DFT results

formula, symmetry, system, experiment, method, remark, result
trigonal Zn2Mn2Nb2O9, P-3c1, -, -, r2SCAN meta-GGA, -, elongation of the equilibrium shape 1.06; flatness of the equilibrium shape 1; share of the equilibrium shape on its main form of face 39 %; mean surface energy of the equilibrium shape 0.97 J/m²; formation energy of a 5 nm particle -2.243 eV per atom; sphericity of the equilibrium shape 0.94
monoclinic FeCo4Al (101), C2/m, -, -, r2SCAN meta-GGA, -, work function 4.79 eV
monoclinic La3Si2O, C2/c, -, -, r2SCAN+rVV10, -, magnetic moment 0.00 μB per atom
Hf4ZnN2, R-3m, -, -, r2SCAN meta-GGA, -, mean surface energy of the equilibrium shape 1.84 J/m²; flatness of the equilibrium shape 1; elongation of the equilibrium shape 1; sphericity of the equilibrium shape 0.89; formation energy of a 5 nm particle -0.948 eV per atom
LuVO3 perovskite, -, -, -, HSE06 hybrid DFT, -, formation energy -3.24 eV per atom
Gd3GaO6, Cmc21, (110) surface, -, r2SCAN meta-GGA, "on (110), next to Gd and O", barrier to splitting adsorbed H2 in r2SCAN 0.47 eV; barrier to splitting gaseous H2 in r2SCAN 0.343 eV; energy of H2's fragments side by side in r2SCAN -0.10 eV; transition-state energy for splitting H2 in r2SCAN 0.34 eV
hexagonal Gd3Ru2In4, P-6, -, -, r2SCAN meta-GGA, -, formation energy -0.48 eV per atom
CsVTe2, C2/c, -, -, r2SCAN meta-GGA, -, formation energy -0.86 eV per atom
orthorhombic Rb2HgSe2 (021), Pbam, -, -, r2SCAN+rVV10, -, surface energy 0.25 J/m²
tetragonal YCd2Sn, P4/mmm, -, -, r2SCAN meta-GGA, -, formation energy -0.46 eV per atom
tetragonal AgCuZnGeTe4 (110), I-4, -, -, r2SCAN meta-GGA, "on (110), nearest to Ge", barrier to splitting gaseous H2 in r2SCAN 0.74 eV
BaPdTl, Pbcm, -, -, r2SCAN meta-GGA, -, magnetic moment 0.00 μB per atom
CsPbBr2Cl, Cmcm, -, "CsPbBr2Cl (alloy, Pnma): band gap 2.59 eV", HSEsol, -, calculated least direct gap 3.82 eV; density 4.91 g/cm³; energy above competing phases 5 meV/atom
YPS, Pnma, -, -, r2SCAN+rVV10, -, volume 19.8 Å³ per atom
triclinic Ca11Zn(O2)6F12, P1, -, -, r2SCAN meta-GGA, -, volume 12.9 Å³ per atom
monoclinic HfNb5C6, C2/m, dilute limit of As doping, -, r2SCAN meta-GGA, -, heat of solution of As on C's site 2.72 eV; heat of solution of As on C's site at saturation 3.15 eV; change of volume by one atom of As on C's site 13.8 Å³
Y2Sc6O, I4/mmm, -, -, r2SCAN meta-GGA, -, density 3.59 g/cm³; energy above competing phases 112 meV/atom; cohesive energy 4.52 eV/atom; states at Fermi level 1.21 per eV per atom
orthorhombic Ti5VIr6, Immm, -, -, r2SCAN meta-GGA, -, density 13.56 g/cm³; energy above competing phases -19 meV/atom; cohesive energy 6.81 eV/atom; states at Fermi level 0.42 per eV per atom
tetragonal silver indium sulfide (110), -, -, -, r2SCAN meta-GGA, -, adsorption energy of whole CH4 in r2SCAN -0.14 eV
tetragonal Ag2ZnIn2S5 (001), I-42d, -, -, r2SCAN meta-GGA, -, surface energy 0.56 J/m²
ZnAs, Pbca, -, -, r2SCAN+rVV10, -, shear modulus 45 GPa; Young's modulus 113 GPa
tetragonal Ag16Be7MnGe8S32, I-4, -, -, r2SCANh, the magnetic order is undecided, largest atomic moment 4.20 μB; magnetisation 0.05 T
tetragonal Sc2Sb, P4/nmm, -, -, r2SCAN+rVV10, the magnetic order is undecided, magnetic moment 0.13 μB per atom
hexagonal ErIr3B2, P6/mmm, -, -, r2SCAN meta-GGA, -, shear modulus 136 GPa; Young's modulus 350 GPa